Compound; Symmetry; System; Method; Remark; Result; experiment
gamma''-NbNi3; I4/mmm; -; WC; -; "electronic density of states near the Fermi level (within about 0.2 eV) 0.422 states/eV per atom; average vF 3.998 10⁵ m/s"; -
InAl3P2SbAs; Amm2; at 4.5 GPa; PBEsol; -; min. optical phonon freq. at Γ (imag. as negative) -27.62 cm^-1; -
TaAlAg4; No. 216; -; PBEsol; -; volume 17.4 Å3/atom; -
Sr2SbBr; No. 123; -; r²SCAN; without LO-TO splitting; highest optical phonon frequency at Γ 146 cm^-1; -
Pd2CuAl; No. 139; -; HSE06; -; calculated bandgap energy 0.00 eV; -
8H-SiC; -; uniaxial strain ε = +1.5% along [1-100]; GFN1-xTB (tight binding); -; volume 11.4 Å3/atom; unstrained SiC (8-layer polytype, P63mc): volume = 10.34 Å³/atom (diffraction)
VTa2NbC4; No. 123; in the TiTa2NbC4 lattice; PBEsol; -; electronic density of states near the Fermi level (within about 0.2 eV) 0.444 states/eV per atom; -
Ba2NCl; No. 166; -; DD-RSH-CAM; -; calculated lowest direct band-gap energy E_dir 2.593 eV; -
Ba3P2S8; No. 166; -; PBEsol; without LO-TO splitting; highest optical phonon frequency at Γ 561 cm^-1; -
Y2Lu2O; P4/mmm; -; HSE06; -; electronic density of states near the Fermi level (within about 0.2 eV) 0.940 states/eV per atom; -
Sr2Ni3; P-3m1; -; PET-OMat-S (machine-learned potential); -; formation energy from the elements -0.08 eV atom⁻¹; -
Pb5S3Se2; No. 166; -; optB88-vdW; -; "GH 28.58 GPa; Young's modulus (Voigt–Reuss–Hill average) 71.71 GPa; c11 84.66 GPa; c12 25.56 GPa; c13 36.06 GPa"; -